HSE06+D3 gives sulfur [C2/c] (at 1.5 GPa) a lattice parameter a of 5.298 angstrom, a lattice parameter b of 7.596 angstrom, a unit-cell edge length c of 5.107 angstrom, a theoretical density of 2.278 g/cm^3, an average nearest-neighbor distance of 1.970 angstrom and a minimum first-shell distance around S of 1.970 angstrom. Measurements on S (C2/c) find a = 12.533, b = 10.275 Å (single crystal, 163 K, single-crystal X-ray diffraction, on the paper's own axes). Measurements on S (S10, C2/c) at ambient pressure find a density of 2.103 g/cm³ (163 K).

MACE-MPA-0 (machine-learned potential) gives Hf2VRu [P4/mmm] (on the lattice of Hf2TaRu) a single-crystal elastic constant C44 of 46.24 GPa, a Poisson's ratio (Hill) of 0.299, a vL (polycrystal) of 3.861 km/s, a transverse sound velocity vt of the polycrystalline aggregate of 2.069 km/s and a θD from the mean sound velocity of 259.7 K.

HSE06+D3(BJ) predicts that Sn₂Ta₂SSe₇ [P3m1] has a theoretical E_gap of 0.00 eV.

r²SCAN predicts that MgCd₂HgS₄ [I4̄2m] has a theoretical E_gap of 1.61 eV.

DD-r2SCANH predicts that CSe2 [Pa-3] (at 1.5 GPa) has a theoretical E_gap of 3.56 eV.

LDA gives Cu₃AgIn₅ [I4̄m2] a formation energy per atom of 0.06 eV atom⁻¹.

HSE06+D3 gives C4H8N2O2Se [P-1] (-0.5% biaxial strain in the (010) plane) a theoretical E_gap of 3.41 eV.

optPBE-vdW predicts that In3Al2BAs6 [P3m1] has a mean atomic volume of 25.2 Å3/atom.